Calculated properties

crystal & space group & system & functional & result & lab value \\
\hline
tetradymite-type Sb2SeTe2 & R-3m & at 4 GPa & HSE06+D3(BJ) & cell volume per atom 26.8 Å³/atom & Sb2SeTe2 (R-3m) at ambient pressure: volume = 30.32 Å³/atom (302 K, diffraction) \\
Pt$_2$ZrSSe$_5$ & P3m1 & - & LDA+SOC & N(E) within ~0.2 eV of E$_F$ 0.153 states/eV per atom & - \\